Relaxed structures from a DFT study of Pd on Mo's site in MoS2 (R3m)

They can include metastable forms and reference structures, such as a clean host or a free molecule. Learned potentials proposed many of the starting structures, and made any amorphous part.

A periodic cell (Mo15PdS32, atomic moments summing to 1.7 μB), relaxed in r2SCAN+rVV10 with forces of up to 0.16 eV/Å left:
48
Lattice="6.3508 -3.6667 -6.1949 0 7.3333 -6.1949 6.3508 3.6667 6.1949" pbc="T T T"
S 6.314 -1.675 -7.809
S 7.934 0.983 -7.77
S 6.342 3.677 -7.756
S 1.684 6.341 -7.82
S 9.507 3.682 -7.724
S 7.927 6.417 -7.727
S 11.092 6.429 -7.657
Mo 7.912 -0.836 -6.227
Mo 9.51 1.842 -6.189
Mo 6.329 1.854 -6.201
Mo 4.753 4.587 -6.204
Mo 7.905 4.584 -6.175
Mo 3.218 7.298 -6.235
Mo 11.058 4.576 -6.129
Mo 9.47 7.323 -6.137
S 6.309 -1.784 -4.708
S 1.596 6.384 -4.707
S 7.922 0.943 -4.64
S 4.745 0.953 -4.632
S 9.473 3.642 -4.609
S 3.175 3.665 -4.637
S 6.319 3.671 -4.633
S 4.753 6.412 -4.636
S 7.878 6.411 -4.608
S 10.945 6.326 -4.511
S 4.798 -0.926 -1.584
S 6.343 1.84 -1.555
S 3.165 1.853 -1.571
S 4.751 4.592 -1.554
S 11.089 4.621 -1.577
S 9.53 7.315 -1.58
S 9.503 1.812 -1.526
S 7.913 4.585 -1.545
S 6.295 7.35 -1.527
Pd 0.426 0.254 -0.139
Mo 6.326 0.008 0.003
Mo 4.75 2.756 -0.009
Mo 7.916 2.754 0.012
Mo 11.055 2.831 -0.01
Mo 6.327 5.505 0.011
Mo 9.515 5.513 -0.006
Mo 7.96 8.19 -0.017
S 3.144 1.834 1.517
S 6.322 1.842 1.561
S 9.509 1.849 1.571
S 4.747 4.576 1.563
S 7.923 4.594 1.559
S 6.338 7.342 1.565

A periodic cell (Mo15PdS32, atomic moments summing to 1.7 μB), relaxed in r2SCAN+rVV10 with forces of up to 0.19 eV/Å left:
48
Lattice="6.3508 -3.6667 -6.1949 0 7.3333 -6.1949 6.3508 3.6667 6.1949" pbc="T T T"
S 4.788 6.397 -7.751
S 7.91 6.396 -7.753
S 3.173 3.681 -7.724
S 6.347 3.679 -7.744
S 9.524 3.677 -7.726
S 1.6 6.448 -7.631
S 11.094 6.439 -7.639
Mo 3.176 1.833 -6.192
Mo 6.35 1.84 -6.212
Mo 4.776 4.578 -6.173
Mo 7.923 4.578 -6.175
Mo 3.265 7.328 -6.164
Mo 6.352 7.33 -6.188
Mo 9.439 7.325 -6.168
Mo 1.647 4.567 -6.128
Mo 11.053 4.566 -6.131
S 6.354 -1.896 -4.782
S 4.774 0.89 -4.668
S 7.928 0.891 -4.669
S 3.22 3.625 -4.597
S 6.351 3.645 -4.625
S 9.48 3.623 -4.6
S 4.814 6.406 -4.596
S 7.89 6.405 -4.599
S 10.953 6.347 -4.525
S 1.739 6.355 -4.525
S 0.003 2.013 -1.703
S 3.188 1.82 -1.571
S 6.352 1.831 -1.562
S 9.516 1.82 -1.573
S 1.603 4.636 -1.583
S 4.778 4.597 -1.552
S 7.925 4.597 -1.552
S 11.097 4.635 -1.583
S 6.352 7.373 -1.492
Mo 1.584 2.781 -0.089
Mo 11.122 2.779 -0.089
Mo 4.769 2.756 -0.011
Mo 7.938 2.754 -0.011
Mo 3.175 5.5 0.001
Mo 6.352 5.506 0.024
Pd 6.348 10.532 0.233
S 3.153 1.862 1.525
S 9.553 1.858 1.524
S 6.354 1.845 1.553
S 4.763 4.576 1.561
S 7.941 4.574 1.561
S 6.35 7.323 1.593

A periodic cell (Mo15PdS32, charge -2), relaxed in r2SCAN+rVV10 with forces of up to 0.12 eV/Å left:
48
Lattice="6.3508 -3.6667 -6.1949 0 7.3333 -6.1949 6.3508 3.6667 6.1949" pbc="T T T"
S 4.772 0.961 -7.787
S 7.949 0.969 -7.767
S 6.36 3.674 -7.76
S 4.805 6.401 -7.765
S 6.308 -1.711 -7.74
S 1.641 6.322 -7.736
S 11.092 6.392 -7.748
Mo 7.917 -0.82 -6.2
Mo 9.523 1.845 -6.194
Mo 3.219 1.857 -6.201
Mo 6.354 1.854 -6.201
Mo 4.775 4.576 -6.2
Mo 7.937 4.581 -6.196
Mo 3.237 7.27 -6.203
Mo 6.354 7.327 -6.194
S 6.309 -1.714 -4.662
S 1.639 6.326 -4.667
S 4.775 0.963 -4.612
S 7.946 0.968 -4.628
S 3.213 3.649 -4.614
S 6.358 3.675 -4.64
S 9.522 3.664 -4.637
S 4.798 6.4 -4.629
S 7.947 6.413 -4.64
S 11.079 6.384 -4.617
S 6.349 1.832 -1.55
S 4.767 4.574 -1.551
S 3.179 7.334 -1.552
S 9.562 7.315 -1.592
S 7.956 -0.915 -1.547
S 3.157 1.83 -1.541
S 9.514 1.826 -1.545
S 7.953 4.588 -1.542
S 6.337 7.319 -1.544
Mo 9.511 0.015 0.011
Pd 0.518 0.31 -0.012
Mo 4.758 2.741 -0.001
Mo 7.933 2.747 0.004
Mo 11.039 2.862 -0.002
Mo 6.347 5.492 0.004
Mo 7.995 8.129 -0.003
Mo 4.756 8.223 0.007
S 3.155 1.826 1.533
S 7.958 4.591 1.545
S 6.343 7.322 1.549
S 6.345 1.832 1.555
S 9.516 1.834 1.556
S 4.763 4.569 1.557

A periodic cell (Mo15PdS32, charge -2, atomic moments summing to 1.7 μB), relaxed in r2SCAN+rVV10 with forces of up to 0.18 eV/Å left:
48
Lattice="6.3508 -3.6667 -6.1949 0 7.3333 -6.1949 6.3508 3.6667 6.1949" pbc="T T T"
S 6.345 -1.702 -7.77
S 7.942 0.972 -7.774
S 6.349 3.668 -7.763
S 9.506 3.659 -7.753
S 1.661 6.356 -7.759
S 7.93 6.401 -7.755
S 11.082 6.387 -7.707
Mo 4.724 -0.831 -6.197
Mo 7.956 -0.804 -6.202
Mo 3.194 1.845 -6.201
Mo 9.509 1.846 -6.195
Mo 6.347 1.851 -6.202
Mo 4.774 4.578 -6.201
Mo 7.922 4.575 -6.194
Mo 11.07 4.553 -6.185
Mo 3.274 7.294 -6.202
Mo 6.358 7.322 -6.194
Mo 9.489 7.296 -6.182
S 1.645 6.363 -4.653
S 6.346 -1.715 -4.644
S 4.765 0.95 -4.623
S 7.938 0.969 -4.623
S 3.196 3.656 -4.629
S 6.346 3.667 -4.638
S 9.498 3.652 -4.629
S 4.804 6.397 -4.623
S 7.919 6.397 -4.624
S 11.049 6.366 -4.631
S 4.811 -0.933 -1.576
S 6.362 1.829 -1.554
S 4.764 4.585 -1.551
S 11.113 4.614 -1.581
S 9.543 7.321 -1.577
S 3.188 1.841 -1.539
S 9.539 1.815 -1.536
S 7.94 4.577 -1.547
S 6.338 7.333 -1.542
Pd 0.539 0.33 -0.022
Mo 7.942 2.739 0.004
Mo 4.777 2.751 0
Mo 6.346 5.497 0.003
Mo 7.971 8.167 -0.003
S 3.184 1.839 1.532
S 9.541 1.822 1.546
S 6.345 7.335 1.546
S 6.357 1.831 1.559
S 4.761 4.582 1.556
S 7.945 4.58 1.55

A periodic cell (Mo15PdS32, charge -3, atomic moments summing to 0.9 μB), relaxed in r2SCAN+rVV10 with forces of up to 0.16 eV/Å left:
48
Lattice="6.3508 -3.6667 -6.1949 0 7.3333 -6.1949 6.3508 3.6667 6.1949" pbc="T T T"
S 6.369 -1.677 -7.812
S 7.92 0.944 -7.776
S 9.476 3.637 -7.776
S 10.994 6.302 -7.807
S 7.858 6.387 -7.767
S 3.163 3.669 -7.715
S 6.319 3.663 -7.742
S 4.726 6.398 -7.713
S 1.525 6.422 -7.591
Mo 4.748 -0.826 -6.225
Mo 3.181 1.833 -6.174
Mo 6.335 1.832 -6.194
Mo 9.466 1.848 -6.19
Mo 11.039 4.465 -6.199
Mo 4.758 4.565 -6.161
Mo 7.914 4.565 -6.192
Mo 6.332 7.302 -6.176
Mo 9.423 7.275 -6.226
Mo 1.616 4.539 -6.122
Mo 3.202 7.311 -6.112
S 6.372 -1.798 -4.713
S 11.111 6.358 -4.722
S 4.755 0.923 -4.622
S 7.911 0.936 -4.608
S 3.198 3.623 -4.591
S 9.479 3.649 -4.609
S 6.346 3.65 -4.626
S 4.784 6.389 -4.589
S 7.911 6.39 -4.622
S 1.691 6.331 -4.509
S 9.5 1.832 -1.553
S 11.085 4.64 -1.576
S 3.171 1.785 -1.506
S 6.323 1.819 -1.531
S 4.74 4.576 -1.521
S 7.92 4.58 -1.53
S 6.373 7.331 -1.507
Pd 12.162 0.306 -0.131
Mo 4.748 2.732 0.03
Mo 7.924 2.735 0.007
Mo 1.64 2.843 -0.003
Mo 6.341 5.49 0.029
S 9.531 1.811 1.521
S 3.155 1.83 1.579
S 6.349 1.82 1.57
S 4.726 4.584 1.564
S 7.93 4.559 1.573
S 6.327 7.326 1.568

A periodic cell (Mo15PdS32, charge -2), relaxed in r2SCAN+rVV10 with forces of up to 0.11 eV/Å left:
48
Lattice="6.3508 -3.6667 -6.1949 0 7.3333 -6.1949 6.3508 3.6667 6.1949" pbc="T T T"
S 6.353 3.687 -7.763
S 3.181 3.697 -7.746
S 9.526 3.696 -7.746
S 1.602 6.481 -7.623
S 11.105 6.48 -7.623
Mo 6.355 1.843 -6.235
Mo 3.197 1.852 -6.213
Mo 9.513 1.852 -6.213
Mo 4.78 4.593 -6.194
Mo 7.929 4.593 -6.194
Mo 6.355 7.312 -6.208
Mo 1.672 4.574 -6.136
Mo 11.037 4.573 -6.137
S 6.354 -1.974 -4.844
S 4.784 0.893 -4.687
S 7.925 0.892 -4.688
S 6.354 3.654 -4.65
S 3.239 3.633 -4.613
S 9.469 3.633 -4.613
S 4.816 6.419 -4.61
S 7.892 6.419 -4.609
S 1.77 6.365 -4.529
S 10.938 6.363 -4.529
S 4.792 -0.923 -1.583
S 7.916 -0.923 -1.583
S 3.209 1.845 -1.588
S 6.354 1.841 -1.569
S 9.499 1.845 -1.587
S 1.601 4.625 -1.602
S 4.779 4.623 -1.565
S 7.929 4.624 -1.565
S 11.107 4.625 -1.602
S 6.354 7.4 -1.499
Mo 1.616 2.773 -0.096
Mo 11.095 2.774 -0.096
Mo 3.307 0.053 0.011
Mo 9.403 0.052 0.012
Mo 4.768 2.78 -0.026
Mo 7.942 2.78 -0.026
Mo 6.355 5.533 0.01
Pd 6.354 10.455 0.233
S 3.175 1.888 1.519
S 6.355 1.852 1.528
S 9.534 1.888 1.519
S 4.761 4.604 1.541
S 7.948 4.603 1.541
S 6.354 7.346 1.578
S 6.354 5.633 4.495

A periodic cell (Mo15PdS32, atomic moments summing to 1.7 μB), relaxed in r2SCAN+rVV10 with forces of up to 0.14 eV/Å left:
48
Lattice="6.3508 -3.6667 -6.1949 0 7.3333 -6.1949 6.3508 3.6667 6.1949" pbc="T T T"
S 1.735 6.323 -7.851
S 6.349 -1.652 -7.848
S 4.765 0.959 -7.778
S 3.211 3.647 -7.777
S 6.381 3.684 -7.752
S 9.551 3.698 -7.704
S 7.976 6.418 -7.709
S 11.177 6.458 -7.578
Mo 4.735 -0.838 -6.216
Mo 3.196 1.847 -6.202
Mo 6.361 1.853 -6.208
Mo 1.64 4.521 -6.215
Mo 4.784 4.588 -6.207
Mo 7.939 4.586 -6.159
Mo 11.091 4.573 -6.087
Mo 9.501 7.326 -6.096
S 6.344 -1.805 -4.748
S 7.947 0.928 -4.651
S 1.595 6.403 -4.747
S 4.779 0.947 -4.639
S 9.492 3.629 -4.588
S 3.209 3.667 -4.638
S 6.343 3.665 -4.632
S 4.769 6.416 -4.644
S 7.896 6.411 -4.589
S 10.957 6.32 -4.46
S 4.842 -0.927 -1.591
S 6.381 1.839 -1.553
S 3.208 1.858 -1.591
S 1.62 4.665 -1.586
S 9.527 1.801 -1.516
S 4.785 4.601 -1.55
S 7.94 4.585 -1.539
S 6.317 7.353 -1.511
Pd 0.446 0.253 -0.21
Mo 3.249 -0.033 -0.064
Mo 1.598 2.83 -0.061
Mo 6.359 0.006 0.006
Mo 4.781 2.757 -0.015
Mo 7.948 2.755 0.019
Mo 3.19 5.51 0.011
Mo 6.358 5.505 0.022
S 3.166 1.828 1.495
S 6.346 1.842 1.561
S 9.547 1.863 1.583
S 4.773 4.571 1.565
S 7.959 4.593 1.565
S 6.386 7.336 1.583

A periodic cell (Mo15PdS32, charge -3, atomic moments summing to 0.9 μB), relaxed in r2SCAN+rVV10 with forces of up to 0.22 eV/Å left:
48
Lattice="6.3508 -3.6667 -6.1949 0 7.3333 -6.1949 6.3508 3.6667 6.1949" pbc="T T T"
S 3.187 3.692 -7.754
S 6.353 3.688 -7.775
S 9.52 3.692 -7.755
S 1.615 6.476 -7.633
S 11.093 6.476 -7.633
Mo 3.204 1.859 -6.214
Mo 6.355 1.852 -6.234
Mo 9.507 1.86 -6.214
Mo 4.788 4.592 -6.201
Mo 7.922 4.593 -6.201
Mo 6.355 7.31 -6.21
Mo 1.673 4.554 -6.147
Mo 11.036 4.554 -6.148
S 6.355 -1.888 -4.799
S 4.786 0.914 -4.677
S 7.923 0.915 -4.677
S 6.354 3.66 -4.651
S 3.241 3.639 -4.617
S 9.468 3.639 -4.617
S 4.824 6.409 -4.611
S 7.885 6.409 -4.611
S 1.768 6.374 -4.545
S 10.941 6.373 -4.544
S 4.797 -0.925 -1.589
S 7.912 -0.925 -1.589
S 3.192 1.84 -1.569
S 6.354 1.842 -1.568
S 9.515 1.84 -1.569
S 1.596 4.631 -1.6
S 4.773 4.615 -1.562
S 7.935 4.615 -1.562
S 11.111 4.631 -1.6
S 6.354 7.387 -1.507
Mo 1.602 2.799 -0.074
Mo 11.107 2.799 -0.075
Mo 3.312 0.025 0.014
Mo 9.398 0.025 0.015
Mo 4.764 2.772 -0.02
Mo 7.945 2.773 -0.02
Mo 6.355 5.527 0.006
Pd 6.354 10.423 0.195
S 6.355 1.849 1.533
S 3.163 1.878 1.517
S 9.545 1.878 1.517
S 4.758 4.601 1.541
S 7.951 4.601 1.541
S 6.354 7.343 1.567
S 6.354 5.641 4.517

A periodic cell (Mo15PdS32, charge -1, atomic moments summing to 0.8 μB), relaxed in r2SCAN+rVV10 with forces of up to 0.15 eV/Å left:
48
Lattice="6.3508 -3.6667 -6.1949 0 7.3333 -6.1949 6.3508 3.6667 6.1949" pbc="T T T"
S 6.325 -1.717 -7.753
S 7.936 0.964 -7.766
S 6.343 3.665 -7.762
S 9.511 3.655 -7.754
S 4.793 6.396 -7.769
S 7.929 6.408 -7.751
S 1.643 6.343 -7.749
S 11.072 6.383 -7.748
Mo 7.916 -0.824 -6.198
Mo 3.181 1.837 -6.201
Mo 6.339 1.847 -6.201
Mo 9.515 1.838 -6.197
Mo 4.764 4.575 -6.201
Mo 7.922 4.574 -6.2
Mo 11.092 4.558 -6.197
Mo 3.235 7.268 -6.2
Mo 6.342 7.327 -6.196
Mo 9.505 7.315 -6.194
S 6.326 -1.713 -4.642
S 4.753 0.947 -4.624
S 7.935 0.966 -4.629
S 3.186 3.647 -4.63
S 6.343 3.668 -4.641
S 9.508 3.656 -4.641
S 1.645 6.344 -4.648
S 4.791 6.394 -4.626
S 7.927 6.404 -4.641
S 11.068 6.38 -4.639
S 6.34 1.826 -1.559
S 4.753 4.569 -1.556
S 7.929 4.571 -1.551
S 11.103 4.611 -1.581
S 6.332 7.311 -1.553
S 9.534 7.312 -1.577
S 3.157 1.828 -1.539
S 9.515 1.822 -1.548
Pd 0.506 0.303 -0.004
Mo 4.758 2.74 -0.001
Mo 7.922 2.736 0
Mo 11.05 2.827 -0.002
Mo 6.334 5.483 0
Mo 7.953 8.153 -0.005
S 3.158 1.827 1.536
S 9.515 1.824 1.549
S 7.932 4.573 1.55
S 6.333 7.314 1.547
S 6.339 1.826 1.559
S 4.751 4.568 1.557

A periodic cell (Mo15PdS32, charge +1, atomic moments summing to 0.9 μB), relaxed in r2SCAN+rVV10 with forces of up to 0.20 eV/Å left:
48
Lattice="6.3508 -3.6667 -6.1949 0 7.3333 -6.1949 6.3508 3.6667 6.1949" pbc="T T T"
S 6.359 -1.724 -7.774
S 7.944 0.956 -7.761
S 9.499 3.647 -7.752
S 6.339 3.661 -7.761
S 1.667 6.373 -7.776
S 7.906 6.403 -7.756
S 11.03 6.367 -7.752
Mo 4.747 -0.883 -6.198
Mo 7.939 -0.847 -6.199
Mo 6.344 1.844 -6.197
Mo 4.766 4.581 -6.2
Mo 7.913 4.572 -6.196
Mo 11.066 4.577 -6.193
Mo 3.233 7.295 -6.202
Mo 9.495 7.288 -6.194
S 6.357 -1.734 -4.632
S 4.752 0.928 -4.641
S 7.943 0.954 -4.632
S 9.496 3.645 -4.636
S 3.173 3.658 -4.647
S 6.337 3.663 -4.634
S 1.658 6.378 -4.633
S 4.785 6.402 -4.625
S 7.902 6.401 -4.634
S 11.014 6.357 -4.619
S 4.791 -0.931 -1.576
S 6.352 1.832 -1.564
S 4.766 4.578 -1.562
S 7.928 4.57 -1.557
S 11.102 4.595 -1.559
S 6.335 7.332 -1.552
S 9.523 7.32 -1.557
S 3.182 1.839 -1.547
S 9.532 1.819 -1.549
Mo 6.337 0.005 -0.002
Pd 0.422 0.241 -0.015
Mo 7.935 2.736 -0.001
Mo 4.775 2.751 -0.002
Mo 3.177 5.497 -0.001
Mo 6.341 5.496 -0.002
Mo 9.514 5.494 -0.004
Mo 7.942 8.216 -0.006
S 3.181 1.838 1.542
S 9.531 1.822 1.548
S 6.338 7.332 1.547
S 6.351 1.833 1.562
S 4.766 4.578 1.56
S 7.928 4.572 1.554

A periodic cell (Mo31PdS64, charge -2), relaxed in r2SCAN+rVV10:
96
Lattice="-12.7017 0 0 -6.3508 -11 0 -6.3508 -3.6667 12.3898" pbc="T T T"
Mo -9.546 -10.988 0.009
Mo -14.302 -8.251 0.001
Mo -11.126 -8.247 0.004
Mo -8.007 -8.143 0.002
Mo -12.712 -5.503 0.004
Mo -9.504 -5.478 0.002
Mo -6.358 -5.476 0
Mo -3.187 -5.488 0.001
Mo -11.066 -2.852 0.001
Mo -14.296 -2.766 0.01
Mo -7.929 -2.755 0
Mo -4.772 -2.748 0.003
Mo -6.352 -0.003 0.001
S -15.899 -9.173 1.537
S -6.397 -9.066 1.541
S -11.061 -0.996 1.54
S -12.714 -9.164 1.554
S -9.538 -9.166 1.552
S -14.3 -6.419 1.554
S -11.112 -6.41 1.552
S -7.944 -6.37 1.585
S -4.765 -6.369 1.567
S -12.713 -3.671 1.552
S -9.496 -3.681 1.585
S -6.349 -3.658 1.561
S -3.181 -3.661 1.554
S -7.906 -0.93 1.567
S -4.765 -0.912 1.553
S -1.64 -0.943 1.59
S -19.055 -10.995 4.631
S -15.879 -10.997 4.635
S -12.702 -10.997 4.637
S -9.527 -10.997 4.631
S -17.468 -8.244 4.635
S -14.293 -8.246 4.635
S -11.114 -8.246 4.635
S -7.94 -8.244 4.637
S -15.88 -5.494 4.637
S -12.703 -5.494 4.635
S -9.527 -5.495 4.635
S -6.353 -5.495 4.641
S -14.292 -2.744 4.631
S -11.113 -2.745 4.638
S -7.94 -2.746 4.641
S -4.765 -2.746 4.638
Mo -19.056 -12.829 6.188
Mo -15.879 -12.828 6.194
Mo -12.703 -12.829 6.194
Mo -9.527 -12.828 6.189
Mo -17.467 -10.079 6.189
Mo -14.292 -10.079 6.191
Mo -11.114 -10.079 6.191
Mo -7.942 -10.079 6.188
Mo -15.879 -7.329 6.192
Mo -12.704 -7.329 6.189
Mo -9.528 -7.326 6.191
Mo -6.353 -7.328 6.193
Mo -14.292 -4.577 6.191
Mo -11.114 -4.58 6.189
Mo -7.944 -4.58 6.195
Mo -4.765 -4.578 6.194
S -19.054 -10.995 7.744
S -15.879 -10.994 7.748
S -12.703 -10.994 7.748
S -9.527 -10.996 7.747
S -17.466 -8.246 7.748
S -14.29 -8.245 7.745
S -11.115 -8.244 7.745
S -7.942 -8.246 7.748
S -15.878 -5.495 7.749
S -12.702 -5.496 7.745
S -14.291 -2.744 7.746
S -11.117 -2.746 7.747
S -4.764 -2.745 7.749
S -9.529 -5.495 7.752
S -6.356 -5.495 7.753
S -7.941 -2.748 7.753
S -19.062 -12.83 10.84
S -15.891 -12.837 10.848
S -12.75 -12.727 10.845
S -20.648 -10.084 10.84
S -17.464 -10.077 10.847
S -14.297 -10.037 10.808
S -11.115 -10.033 10.823
S -15.847 -7.35 10.808
S -19.069 -7.337 10.849
S -12.697 -7.323 10.831
S -9.526 -7.322 10.845
S -17.41 -4.667 10.846
S -14.253 -4.598 10.823
S -11.108 -4.577 10.846
S -7.977 -4.602 10.826
S -22.247 -12.838 10.852
Pd -24.889 -14.36 12.383
Mo -11.141 -11.822 12.388
Mo -15.817 -3.726 12.387

A periodic cell (Mo31PdS64, atomic moments summing to 1.7 μB), relaxed in r2SCAN+rVV10 with forces of up to 0.13 eV/Å left:
96
Lattice="-12.7017 0 0 -6.3508 -11 0 -6.3508 -3.6667 12.3898" pbc="T T T"
Pd -18.608 -10.741 0.009
Mo -14.289 -8.245 -0.001
Mo -11.115 -8.249 -0.001
Mo -7.967 -8.176 -0.001
Mo -4.777 -8.172 0
Mo -12.704 -5.497 -0.001
Mo -3.182 -5.501 -0.001
Mo -9.47 -0.044 -0.001
S -15.882 -9.165 1.542
S -9.523 -9.176 1.544
S -12.711 -3.655 1.544
S -12.703 -9.162 1.554
S -6.369 -9.07 1.567
S -14.288 -6.414 1.555
S -11.116 -6.415 1.554
S -7.942 -6.381 1.569
S -4.761 -6.379 1.569
S -9.5 -3.682 1.568
S -6.349 -3.66 1.561
S -3.186 -3.672 1.553
S -11.045 -0.977 1.563
S -1.665 -0.96 1.589
S -7.908 -0.927 1.566
S -4.775 -0.919 1.553
S -19.053 -10.998 4.639
S -15.876 -10.999 4.64
S -12.701 -10.999 4.641
S -9.527 -10.999 4.64
S -17.465 -8.246 4.641
S -14.29 -8.248 4.639
S -11.113 -8.249 4.639
S -7.938 -8.247 4.641
S -15.877 -5.497 4.641
S -12.703 -5.496 4.64
S -9.526 -5.497 4.639
S -6.351 -5.497 4.643
S -14.29 -2.749 4.64
S -11.113 -2.748 4.642
S -7.938 -2.749 4.643
S -4.762 -2.748 4.642
Mo -19.054 -12.831 6.193
Mo -15.877 -12.831 6.196
Mo -12.702 -12.832 6.196
Mo -9.526 -12.831 6.194
Mo -17.466 -10.081 6.194
Mo -14.29 -10.081 6.194
Mo -11.114 -10.081 6.195
Mo -7.941 -10.081 6.193
Mo -15.877 -7.331 6.195
Mo -12.702 -7.331 6.192
Mo -9.528 -7.329 6.192
Mo -6.352 -7.33 6.195
Mo -14.291 -4.58 6.196
Mo -11.114 -4.582 6.193
Mo -7.941 -4.582 6.196
Mo -4.764 -4.581 6.196
S -19.053 -10.998 7.747
S -15.878 -10.998 7.749
S -12.702 -10.998 7.75
S -17.465 -8.248 7.749
S -14.289 -8.248 7.747
S -11.114 -8.247 7.747
S -7.94 -8.248 7.749
S -12.701 -5.498 7.748
S -9.528 -5.499 7.749
S -11.115 -2.749 7.75
S -9.526 -10.998 7.75
S -15.878 -5.498 7.751
S -6.353 -5.498 7.752
S -14.289 -2.747 7.75
S -7.939 -2.75 7.752
S -4.763 -2.748 7.75
S -22.234 -12.832 10.848
S -19.053 -12.828 10.835
S -15.873 -12.843 10.844
S -12.72 -12.744 10.831
S -20.638 -10.081 10.835
S -17.467 -10.082 10.835
S -14.292 -10.049 10.82
S -11.112 -10.047 10.821
S -19.061 -7.323 10.842
S -15.852 -7.349 10.819
S -12.699 -7.328 10.826
S -9.538 -7.341 10.835
S -17.404 -4.639 10.833
S -14.26 -4.593 10.822
S -11.126 -4.586 10.835
S -8.014 -4.628 10.799
Mo -15.875 -9.162 12.388
Mo -12.701 -9.147 12.388
Mo -17.419 -6.475 12.388
Mo -14.277 -6.418 12.388
Mo -11.123 -6.42 12.388
Mo -7.972 -6.421 12.386
Mo -12.705 -3.666 12.388
Mo -9.545 -3.691 12.388

A periodic cell (Mo31PdS64, charge -3, atomic moments summing to 0.9 μB), relaxed in r2SCAN+rVV10 with forces of up to 0.11 eV/Å left:
96
Lattice="-12.7017 0 0 -6.3508 -11 0 -6.3508 -3.6667 12.3898" pbc="T T T"
Mo -15.76 -10.997 0.005
Mo -9.643 -10.996 0.005
Mo -14.293 -8.241 0.005
Mo -11.111 -8.241 0.005
Mo -7.944 -8.2 0.005
Mo -4.76 -8.201 0.005
Mo -12.701 -5.498 0.004
Mo -9.51 -5.489 0.002
Mo -6.352 -5.477 0.001
Mo -3.192 -5.488 0.002
Mo -11.027 -2.796 0.003
Mo -7.922 -2.751 0.001
Mo -4.779 -2.75 0.001
Mo -1.673 -2.795 0.003
Pd -12.699 -0.62 0.006
Mo -6.35 -0.021 0.004
S -15.89 -9.157 1.545
S -9.515 -9.156 1.546
S -12.702 -3.658 1.54
S -12.702 -9.165 1.555
S -6.352 -9.084 1.571
S -14.291 -6.41 1.557
S -11.113 -6.41 1.558
S -7.935 -6.393 1.562
S -4.767 -6.393 1.562
S -9.487 -3.686 1.573
S -6.35 -3.662 1.563
S -3.214 -3.685 1.573
S -11.012 -0.933 1.555
S -7.9 -0.933 1.585
S -4.8 -0.932 1.585
S -1.687 -0.93 1.554
S -19.052 -10.995 4.624
S -15.875 -10.997 4.637
S -12.702 -10.998 4.634
S -9.528 -10.997 4.637
S -17.467 -8.245 4.63
S -14.29 -8.247 4.633
S -11.113 -8.247 4.634
S -7.937 -8.245 4.631
S -15.879 -5.496 4.638
S -12.702 -5.495 4.634
S -9.524 -5.495 4.638
S -6.35 -5.496 4.636
S -14.291 -2.746 4.636
S -11.112 -2.746 4.636
S -7.937 -2.746 4.641
S -4.764 -2.746 4.641
Mo -19.052 -12.826 6.187
Mo -15.877 -12.83 6.193
Mo -12.701 -12.827 6.196
Mo -9.527 -12.829 6.193
Mo -17.468 -10.079 6.186
Mo -14.285 -10.08 6.19
Mo -11.118 -10.081 6.19
Mo -7.934 -10.08 6.186
Mo -15.878 -7.33 6.19
Mo -12.701 -7.329 6.187
Mo -9.525 -7.33 6.19
Mo -6.351 -7.331 6.188
Mo -14.289 -4.58 6.191
Mo -11.114 -4.58 6.191
Mo -7.936 -4.58 6.195
Mo -4.765 -4.579 6.195
S -19.052 -10.996 7.744
S -15.878 -10.994 7.745
S -9.526 -10.994 7.745
S -17.466 -8.248 7.744
S -14.288 -8.246 7.744
S -11.115 -8.246 7.744
S -7.938 -8.248 7.744
S -15.876 -5.497 7.747
S -12.702 -5.498 7.744
S -9.527 -5.497 7.748
S -14.288 -2.746 7.746
S -11.116 -2.746 7.746
S -12.702 -10.996 7.753
S -6.351 -5.499 7.75
S -7.937 -2.744 7.753
S -4.764 -2.744 7.754
S -19.053 -12.831 10.846
S -12.703 -12.753 10.83
S -20.641 -10.078 10.841
S -17.465 -10.079 10.841
S -14.286 -10.063 10.834
S -11.118 -10.063 10.834
S -15.839 -7.352 10.82
S -9.563 -7.351 10.82
S -12.701 -7.329 10.829
S -17.365 -4.595 10.846
S -14.253 -4.596 10.811
S -11.15 -4.596 10.811
S -8.035 -4.593 10.847
S -22.24 -12.823 10.856
S -15.867 -12.822 10.854
S -19.053 -7.326 10.858
